Simulation summary

| Compound | Space group | System | Functional | Remark | Theoretical band gap [eV] | measured |
|---|---|---|---|---|---|---|
| HfTiSe4 | P2/m, no. 10 | +2% biaxial strain in the (100) plane | DFT (LDA) | - | 0.0 | - |
| ScCuNiSn | F-43m, no. 216 | on the lattice of ScPtNiSn | DFT-PBEsol | - | 0.0 | - |
| FeSi-type RuGe | - | - | GW (G0W0 from HSE06) | doubtful | 0.5 | band gap = 0.15 eV (B20 cubic, ceramic, electrical resistivity) |
| ScNi2Zn | Immm, no. 71 | - | HISS | - | 0.0 | - |
| K2ThSnS4 | P2/m, no. 10 | - | DFT-HSE06 | - | 2.0 | - |
| TaSn | I4/mmm | - | rVV10 | - | 0.0 | - |
| NiRhF6 | R-3, no. 148 | - | r2SCAN+rVV10 | - | 0.2 | - |
| Na2TlPBr6 | R-3, no. 148 | - | DFT (LDA) | - | 1.9 | - |
| Sc3GeTe2 | P-3m1, no. 164 | - | DFT-HSE06 | - | 0.0 | - |
| Ba2Pd2SiGe5 | Amm2 | - | DFT-HSE06 | - | 0.0 | - |
| BaLaZr2O5 | P4/mmm, no. 123 | - | DFT-HSE06 | - | 0.0 | - |
| CaSc2ZrO6 | R3, no. 146 | - | DFT-r2SCAN | - | 4.9 | - |